Calculated properties

formula, symmetry, system, theory, remark, result, measured
BaInFeF6, P3m1, -, hybrid DFT (HSE06), -, lattice constant a 5.838 Å; lattice constant c 4.732 Å; density 5.017 g/cm³; mean distance to the nearest neighbour 2.118 Å, -
KPO3, R3m, -, DFT-PBEsol, without LO-TO splitting, highest zone-center phonon frequency 1241 cm⁻¹, -
Ba₃Lu₄O₉, #146, "+2.4% biaxial strain in the (10-10) plane, other dimensions held", DFT (r2SCAN), -, mean distance to the nearest neighbour 2.304 Å; shortest distance from O to its first shell of neighbours 2.173 Å; longest distance from O to its first shell of neighbours 2.414 Å, -
TaV₃C₄, #221, -, WC, -, calculated band gap 0.00 eV, -
ordered Ba₀.₇₅Sr₀.₂₅C₂, #5, +3.6% shear strain between [100] and [010], PBEsol+D3(BJ), -, calculated smallest direct gap 2.194 eV, -
Heusler MnFe₂Ge, -, -, hybrid DFT (HSE06), doubtful; without LO-TO splitting, highest zone-center phonon frequency 450 cm⁻¹, -
VPtGa, #216, on the lattice of TaPtGa, PBEsol+DMFT, -, largest lasting moment of a d shell in the paramagnet 0.197 μB; largest instantaneous moment of a d shell 2.025 μB, -
Y₂CuIn, #225, -, hybrid DFT (HSE06), -, elastic constant C44 43.00 GPa; Poisson's ratio (Hill average) 0.264; longitudinal speed of sound in a polycrystal 4.335 km/s; transverse speed of sound in a polycrystal 2.455 km/s; elastic Debye temperature 280.2 K, -
HfNb₂Mo₃, #38, -, PET-MAD-S 1.6 (machine-learned potential), -, lowest optical phonon at the zone centre (negative if imaginary) 101.3 cm⁻¹, -
ordered TiPtSn₀.₅Si₀.₅, #115, -, DD-RSH-CAM, -, calculated band gap 1.16 eV, -
CsIrSe₂, #194, -, DFT (r2SCAN), -, formation energy -0.73 eV per atom, -
La₂ScInO₆, #148, -, hybrid DFT (HSE06), -, calculated smallest direct gap 6.137 eV, -
α-silver gallate, -, -2% uniaxial strain along [0001], hybrid DFT (HSE06), -, calculated band gap 2.16 eV, "unstrained AgGaO2 (α, delafossite, R-3m): band gap 2.38 eV"
Cu₃AuI₄, #215, -, rSCAN, -, formation energy -0.24 eV per atom, -
PVO₄, #141, -, DFT (LDA), -, volume 9.5 Å³ per atom, PVO4 (Cmcm): volume 10.65 Å³/atom (diffraction)
ordered Ga₀.₇₅Al₀.₂₅P₀.₂₅As₀.₇₅, #25, +1.5% biaxial strain in the (001) plane, DFT (LDA), -, "energy relative to the unstrained cell 3.610 meV/atom; mean in-plane stress, positive in tension 1.764 GPa", -
ordered TiSb₀.₅P₀.₅, #194, -, DFT (r2SCAN), -, resistivity from phonons at 300 K (in the basal plane) 33.80 μΩ cm; resistivity from phonons at 300 K (along c) 27.70 μΩ cm; electron-phonon coupling constant λ 0.138; electrons' mean free path at 300 K 11.74 nm, -
3C-SiC, F-43m, +1.5% shear strain between [110] and [001], DFT (r2SCAN), -, lowest optical phonon at the zone centre (negative if imaginary) 789.0 cm⁻¹; mean electronic relative permittivity 6.524; long-wavelength refractive index (mean over directions) 2.554, "unstrained SiC (3C, F-43m): electronic permittivity 6.38 (infrared transmission); unstrained SiC (cubic, F-43m): refractive index 2.65 (at 589 nm)"
Ge3C, C2/m, -, DFT-PBEsol, -, bulk modulus 101 GPa, -
lime (calcia), -, +5.4% shear strain between [110] and [001], r²SCAN-L, -, energy relative to the unstrained cell 9.940 meV/atom; shear stress 4.275 GPa, -
MnSiO3, R-3, +1.6% biaxial strain in the (0001) plane, DFT-PBEsol, without LO-TO splitting, highest zone-center phonon frequency 746 cm⁻¹, -
NbSi2, Cmcm, "+2.4% biaxial strain in the (001) plane, other dimensions held", hybrid DFT (HSE06), without LO-TO splitting, highest zone-center phonon frequency 415 cm⁻¹, -
ordered MgLaAgSi₀.₅Ge₁.₅, #5, -, r²SCAN+SOC, -, density of states within about 0.4 eV of the Fermi level 0.404 states/eV per atom; energy of mixing from MgLaAgSi2 and MgLaAgGe2 in the I-4m2 structure 0.849 meV/atom, -
ordered K₀.₅Na₀.₅H₂N, #6, -, optB88-vdW, -, mean electron effective mass 0.42 electron masses, -
copper(II) selenite, #2, at 6 GPa, r²SCAN+D3(BJ), not the ground state, largest spin moment on one atom 0.674 μB, "CuSeO3 (monoclinic, P21/c) at ambient pressure: ordered moment 0.73 μB (for Cu, 1.5 K, neutron diffraction)"
TiPdGeSi, #31, -, hybrid DFT (HSE06), -, lowest optical phonon at the zone centre (negative if imaginary) 103.4 cm⁻¹, -
LiYSn₂, #139, -, MS-PBEl, doubtful: it includes the strain energy of another functional's geometry, formation energy -0.56 eV per atom, -
Sc₂CSb, #194, -, hybrid DFT (HSE06), -, lowest optical phonon at the zone centre (negative if imaginary) 60.03 cm⁻¹, -
AgMg2GaS4, I-42m, -, DFT-PBEsol, -, formation energy -0.97 eV per atom, -
manganese(II) niobate, #12, -, TASK, -, net magnetic moment 0.56 μB per atom, -
NbCo₃Si₄, #146, -, DFT (LDA), -, density of states within about 0.2 eV of the Fermi level 0.811 states/eV per atom, -
Na₂Pd₃O₄, #71, +1% uniaxial strain along [001], hybrid DFT (HSE06), -, lattice constant a 3.038 Å; lattice constant b 5.438 Å; lattice constant c 13.41 Å; density 6.437 g/cm³; mean distance to the nearest neighbour 2.102 Å; shortest distance from Na to its first shell of neighbours 2.353 Å, "unstrained Na2Pd3O4 (orthorhombic, Immm): density 6.5 g/cm³ (X-ray density, X-ray diffraction)"